InCu<sub>4</sub>Sb in F-43m, no. 216 by DFT (PBEsol) -> formation energy 0.05 eV/atom
2H-SiC in P6<sub>3</sub>mc, no. 186 by DFT (r2SCAN) -> shear modulus (Hill average) 202.4 GPa, Young's modulus (Hill average) 468.5 GPa, elastic constant C11 535.6 GPa, elastic constant C12 106.0 GPa, elastic constant C13 47.43 GPa, elastic constant C33 577.3 GPa; vs experiment: SiC (phase not stated): shear modulus = 192 GPa (ceramic, armour-grade tile, density 3.154 g/cm3, ultrasonic); SiC (α, P63mc): Young's modulus = 410 GPa (ceramic of density 3.10 g/cm3)
Mg<sub>2</sub>CdTi in P4/mmm, no. 123 by SevenNet-0 (machine-learned potential) -> shear modulus (Hill average) 15.04 GPa, Young's modulus (Hill average) 41.21 GPa, elastic constant C11 65.09 GPa, elastic constant C12 53.43 GPa, elastic constant C13 44.00 GPa, elastic constant C33 63.44 GPa
HoOH in F-43m, no. 216 by DFT (PBEsol) -> formation energy -2.23 eV/atom
BiAgPdBaSb in Pma2, no. 28, periodic 2/2 multilayer by DFT (r2SCAN) -> volume 26.8 Å³/atom
FeB-type ZrGe by DFT (PBEsol) -> formation energy -0.91 eV/atom
BaSrGaNbO6 in F-43m, 1 + 1 superlattice by SevenNet-0 (machine-learned potential) -> formation energy -2.65 eV/atom
SnAlTi<sub>6</sub> in P-6m2, no. 187, periodic 1/1 multilayer by SevenNet-0 (machine-learned potential) -> shear modulus (Hill average) 16.20 GPa, Young's modulus (Hill average) 46.33 GPa, highest zone-centre vibration of the computed cell 209.7 cm⁻¹, Poisson's ratio (Hill average) 0.430, longitudinal speed of sound in a polycrystal 5.064 km/s, transverse speed of sound in a polycrystal 1.771 km/s
AlRbAs in C2/m, no. 12 by PET-OMat-S+D3(BJ) (machine-learned potential) -> formation energy -0.42 eV/atom
Al<sub>2</sub>Te<sub>3</sub> in I4<sub>1</sub>md, no. 109 by MS1 -> mean electron effective mass 0.41 m_e
HfZr2AlN in Cmcm by HISS -> density of states within about 0.4 eV of the Fermi level 0.376 states/eV per atom
ZnCdSb2P2 in Pm, 1 + 1 superlattice by hybrid DFT (HSE06) -> formation energy 0.20 eV/atom
PbInPt<sub>10</sub> in Pmmm, no. 47 by DFT (r2SCAN) -> calculated band gap 0.00 eV
AmI<sub>3</sub> in P6<sub>3</sub>/m, no. 176 by BLYP+U+SOC -> calculated band gap 0.20 eV
Ga<sub>2</sub>ZnIr<sub>2</sub>Co<sub>2</sub>Fe in P4/mmm, no. 123, periodic 2/2 multilayer by DFT (PBEsol) -> net magnetic moment 0.59 μB/atom
ordered TlAgSe<sub>0.5</sub>S<sub>0.5</sub> in P4mm, no. 99, periodic 1/1 multilayer by hybrid DFT (HSE06) -> calculated band gap 1.10 eV
ordered Ta<sub>3</sub>Al<sub>0.5</sub>Ga<sub>0.5</sub> in Amm2, no. 38, periodic 1/1 multilayer by SCAN+rVV10 -> density of states within about 0.4 eV of the Fermi level 0.564 states/eV per atom
ordered Fe<sub>2</sub>TiSi<sub>0.5</sub>Ge<sub>0.5</sub> in P4/mmm, no. 123, periodic 3/3 multilayer by DFT (r2SCAN) (remark: doubtful) -> mean electron effective mass 1.34 m_e
Ga<sub>3</sub>Al<sub>3</sub>N<sub>3</sub>P<sub>2</sub>As in Pm, no. 6, periodic 1/1 multilayer by hybrid DFT (HSE06) (remark: doubtful: it includes the strain energy of another functional's geometry) -> formation energy -0.57 eV/atom
Ir2Sn2SeS in Pc, 2 + 2 superlattice by PET-OMat-S (machine-learned potential) -> volume 20.0 Å³/atom
Pd<sub>3</sub>Hf in Pm-3m, no. 221 by PET-OMat-S (machine-learned potential) -> formation energy -0.87 eV/atom; vs experiment: Pd3Hf (P63/mmc): formation enthalpy = -354 kJ/mol (powder, direct synthesis calorimetry)
ordered Zr<sub>0.5</sub>Ti<sub>0.5</sub>Cl<sub>2</sub>Br<sub>2</sub> in P2, no. 3, periodic 1/1 multilayer by PET-MAD-S 1.6+D3(BJ) (machine-learned potential) -> formation energy -1.86 eV/atom
Ni<sub>2</sub>CoFeZr<sub>2</sub>Hf<sub>2</sub> in Amm2, no. 38, periodic 1/1 multilayer by DFT (PBEsol) -> formation energy -0.39 eV/atom
Sc2Hf4AsP in C2/m, 2 + 2 superlattice by MS0 -> calculated band gap 0.00 eV
BiIn<sub>4</sub>Au<sub>4</sub>Sb in P-3m1, no. 164, periodic 1/1 multilayer by DFT (PBEsol) -> formation energy -0.12 eV/atom
Os<sub>4</sub>YLa in Pmma, no. 51, periodic 2/2 multilayer by DFT (PBEsol) -> formation energy -0.10 eV/atom
RuPd in P-6m2, no. 187, periodic 1/1 multilayer by DFT (r2SCAN) -> density 12.18 g/cm³, mean distance to the nearest neighbour 2.708 Å, lattice constant a 2.722 Å, lattice constant c 4.411 Å, mean distance from Ru to its 12 nearest neighbours 2.715 Å, mean distance from Pd to its 12 nearest neighbours 2.715 Å
Ta3Fe2 in I4/mmm by DFT (r2SCAN) -> net magnetic moment 0.68 μB/atom
TaNbS in P21/m, 2 + 2 superlattice by rVV10 -> density of states within about 0.4 eV of the Fermi level 0.600 states/eV per atom, shear modulus (Hill average) 52.71 GPa, Young's modulus (Hill average) 130.4 GPa, Poisson's ratio (Hill average) 0.237, longitudinal speed of sound in a polycrystal 4.021 km/s, transverse speed of sound in a polycrystal 2.362 km/s
CaTiSb2 in R-3m by vdW-DF (remark: doubtful: it includes the strain energy of another functional's geometry) -> formation energy -0.68 eV/atom
Co<sub>4</sub>NbLu in F-43m, no. 216 by PBEsol+SOC -> density of states within about 0.4 eV of the Fermi level 1.266 states/eV per atom
Zr2SnPt in Amm2, 3 + 3 superlattice by hybrid DFT (HSE06) (remark: doubtful: the k-mesh, or the interpolation on it, may be too coarse) -> density of states within about 0.4 eV of the Fermi level 0.463 states/eV per atom